First-principles data

## scandium orthotantalate (ScTaO$_{4}$) (space group Cmmm)
DFT (PBEsol) results
computed bandgap energy: 2.60 eV

## LiCu4Br5 (space group Imm2)
hybrid DFT (HSE06) results
computed bandgap energy: 2.55 eV

## Cd$_{3}$Se$_{2}$Br$_{2}$ (space group P$\bar{4}$m2)
hybrid DFT (HSE06) results
computed bandgap energy: 2.28 eV

## Sc$_{2}$SnP (space group R$\bar{3}$m)
DFT (r2SCAN) results
computed bandgap energy: 0.00 eV

## potassium lanthanum tetrafluoride (KLaF$_{4}$) (space group Cm)
hybrid DFT (HSE06) results
computed bandgap energy: 9.29 eV

## ZnP$_{2}$S$_{3}$ (space group P$\bar{1}$)
hybrid DFT (HSE06) results
computed bandgap energy: 1.54 eV

## In$_{4}$Nb$_{2}$O$_{7}$ (space group P$\bar{3}$m1)
G0W0 with spin-orbit coupling results
computed bandgap energy: 1.80 eV

## Sn$_{2}$SiF$_{8}$ (space group C2)
rev-vdW-DF2 results
computed bandgap energy: 4.70 eV

## RuMo2Se4 (space group P-1)
DFT (r2SCAN) results
computed bandgap energy: 0.59 eV
measured: RuMo2Se4 (Chevrel phase, R-3): band gap = 1.3 eV

## BiAsO$_{3}$ (space group P2$_{1}$/m)
DD-r²SCANH with spin-orbit coupling results
computed bandgap energy: 3.33 eV

## PdGeS (space group Pca2$_{1}$)
hybrid DFT (HSE06) results
computed bandgap energy: 0.47 eV

## Li$_{2}$AlSb (space group F$\bar{4}$3m)
DFT (PBEsol) results
computed bandgap energy: 0.00 eV

## Rb$_{4}$Be$_{3}$P$_{3}$Br (space group P$\bar{6}$m2)
hybrid DFT (HSE06) results
computed bandgap energy: 2.33 eV

## SrLa2Ti3O10 (space group Cmcm)
hybrid DFT (HSE06) results
computed bandgap energy: 3.65 eV
measured: SrLa2Ti3O10 (C222): band gap = 3.14 eV (powder, diffuse reflectance)

## RbP$_{4}$N$_{7}$ (space group Pnma)
hybrid DFT (HSE06) results
computed bandgap energy: 5.32 eV

## tetragonal perovskite lead(II) titanate
hybrid DFT (HSE06) results
computed bandgap energy: 3.06 eV

## cadmium zinc thiocyanate (CdZn(SCN)$_{4}$) (space group P$\bar{1}$)
DFT (r2SCAN) results
computed bandgap energy: 3.62 eV

## Li$_{3}$SbSe$_{3}$ (space group P2$_{1}$3)
hybrid DFT (HSE06) results
computed bandgap energy: 2.36 eV

## CsMoO$_{2}$(AsO$_{4}$) (space group Fddd)
hybrid DFT (HSE06) results
computed bandgap energy: 4.18 eV

## LaPaO4 (space group P4/mmm)
hybrid DFT (HSE06) results
computed bandgap energy: 3.85 eV

## In$_{4}$Te$_{4}$SeS (space group P1)
r²SCAN+rVV10 results
computed bandgap energy: 1.33 eV

## RbAlTe$_{2}$ (space group I4/mcm)
hybrid DFT (HSE06) results
computed bandgap energy: 2.58 eV

## K2NiF4-type Ba$_{2}$ZrS$_{4}$
hybrid DFT (HSE06) results
computed bandgap energy: 1.38 eV

## Na$_{5}$Br$_{4}$Cl (space group R$\bar{3}$m)
DFT (r2SCAN) results
computed bandgap energy: 5.00 eV

## Rb2PtH3At3 (space group P31m)
r²SCAN+rVV10 results
computed bandgap energy: 3.03 eV

## CoBe12 (space group I4/mmm)
DFT (PBE) results
computed bandgap energy: 0.00 eV

## Cu$_{4}$TiSe$_{4}$ (space group P$\bar{4}$3m)
hybrid DFT (HSE06) results
computed bandgap energy: 2.13 eV
measured: smallest direct gap = 1.35 eV (cubic, Cu-disordered, powder, UV-Vis spectrophotometry)

## Rb2Se3 (space group Cmc21)
an optimally tuned hybrid with spin-orbit coupling results
computed bandgap energy: 2.31 eV

## LiMgGaAs$_{2}$ (space group Fdd2)
hybrid DFT (HSE06) results
computed bandgap energy: 1.78 eV

## NaSbBr$_{2}$F$_{2}$ (space group Cmm2)
DD-r²SCANH with spin-orbit coupling results
computed bandgap energy: 4.34 eV

## cesium lanthanum double tungstate (CsLaW$_{2}$O$_{8}$) (space group I$\bar{4}$)
DD-r²SCANH with spin-orbit coupling results
computed bandgap energy: 6.52 eV

## rubidium hexaiodoplatinate(IV) (Rb$_{2}$PtI$_{6}$) (space group I4/m)
hybrid DFT (HSE06) results
computed bandgap energy: 1.43 eV
measured: Rb2PtI6 (Fm-3m): band gap = 1.33 eV (powder)